compound; symmetry; case; experimental value; functional; remark; computed band gap [eV]
Pt2P3N; P21; -1.5% uniaxial strain along [010]; -; HSE; -; 0.7
IrZn6; Fm-3m; -; -; HISS; -; 0.0
delafossite PdCoO2; -; -; band gap 0 eV (a metal, no gap); revTPSS; -; 0.0
Sn2CGe; P63mc; -3.6% biaxial strain in the (10-10) plane; -; HSE; -; 0.0
Li2TlAsO4; I-42m; -; -; HSE; -; 3.9
CuPS; Pnma; -; -; HSE; doubtful; 0.5
KTlS2; I4/mcm; -; -; DD-r2SCANH; -; 2.8
CdTe; P3m1; -; CdTe (F-43m): band gap 1.56 eV (bulk); PBEsol+D3(BJ); -; 0.7
LaAu; Cmcm; on the lattice of LaNi; -; r²SCAN; -; 0.0
ordered PbSnSeTe0.5S0.5; Cm; -1.6% uniaxial strain along [010]; -; rSCAN; doubtful: the cells may differ in a second way, such as a distortion that only some of them made, so their differences needn't come from the stated change; 0.4
TaNi2Si2; I4/mmm; on the lattice of HfNi2Si2; -; HSEsol; -; 0.0
Sc3NbO; Pm-3m; -; -; r2SCAN+D3(BJ); -; 0.0
Pb2Si3; C2/m; on the lattice of Sn2Si3; -; HSE; -; 0.0
Rb2N3I; P4/mbm; -; -; LDA; -; 3.8
MgYSn2; P4/mmm; +2.25% shear strain between [001] and [110]; -; optB88-vdW; -; 0.0
Hf2GaN; R3m; at 7.5 GPa; -; OFR2; -; 0.0
Sr2MnPbTe4; P2/m; -; -; DD-RSH-CAM; -; 2.1
MgHfZrIn; P2/m; -; -; HISS; -; 0.0
Zr2AlC; R-3m; -; -; vdW-DF3-opt1; -; 0.0
Zn4InGaO7; P63/mmc; +3% uniaxial strain along [1-100], other dimensions held; Zn4InGaO7 (amorphous): optical gap 2.85 eV (298 K, nominal target composition, film Zn content differs, Tauc plot); HSE; -; 2.7
ordered Sn0.8Ge0.2Te; R-3m; -; -; WC; -; 0.0
ZrTi3C4; Pmmm; -; -; optB88-vdW; -; 0.0
Au3Cu2In; P-6m2; -; -; GGA-PBEsol; -; 0.0
MgScTiCSn; Pmmm; +2.25% uniaxial strain along [010], other dimensions held; -; r²SCAN; -; 0.0
Ta3TiRh4; I4/mmm; -; -; HSE12s; -; 0.0
Th3P4-type Hf3N4; -; +3% uniaxial strain along [110]; unstrained Hf3N4 (I-43d): band gap 2.05 eV (soft X-ray absorption and emission spectroscopy); GW (G₀W₀@r2SCAN); -; 1.6
CaSiTeO6; P-6c2; +4.5% uniaxial strain along [0001]; -; HSE; -; 5.4
TiAuZnGa; Pmmm; -; -; HSE12s; -; 0.0
K4InI5; I4/m; -; -; GGA-PBEsol; -; 2.6
SmNi2P2; Fmmm; -; -; HSE03; -; 0.0
Rb2InBiI6; R-3; on the lattice of Cs2InBiI6; -; revM06; -; 3.0
Bi2Se3; P-3m1; -; Bi2Se3 (tetradymite, R-3m): band gap 0.27 eV (298 K); r2SCAN+D3(BJ); -; 0.8